- Pb2ZrNbO6 [P4/mmm], +2% uniaxial strain along [001]: PBE volume 14.4 Å³ per atom
- GaAlNP [R3m, rhombohedral]: LDA volume 14.8 Å³ per atom
- zinc-blende AlAs [F-43m]: GFN1-xTB (tight binding) volume 21.7 Å³ per atom [measured: volume = 22.67 Å³/atom (diffraction)]
- YBiV2O8 [I-4]: PBE volume 12.7 Å³ per atom
- manganese gallium nitride (Mn₃GaN) [Pm3̄m, cubic], ε_biax = +0.5% in the (001) plane: PBE volume 10.8 Å³ per atom [measured: unstrained Mn3GaN (Pm-3m): volume = 11.85 Å³/atom (diffraction)]
- ordered HgS₀.₅Se₀.₅ [P3m1, trigonal], under uniaxial strain of +0.5% in the [0001] direction: Stillinger-Weber (force field) volume 26.6 Å³ per atom
- TaVC [P3m1, trigonal]: PBEsol volume 12.2 Å³ per atom
- Si5C3Ge2 [P3m1]: PBEsol volume 13.6 Å³ per atom